Crystal, Space group, Case, lab value, Theory, Average volume per atom [Å3/atom]
Cu₂GaN₂I, "I4̄m2, no. 119", -, -, PBEsol, 13.4
PbZrO₃, "Amm2, no. 38", +1% [010] uniaxial strain, unstrained PbZrO3 (Amm2): volume = 14.36 Å³/atom (diffraction), r2SCAN, 14.7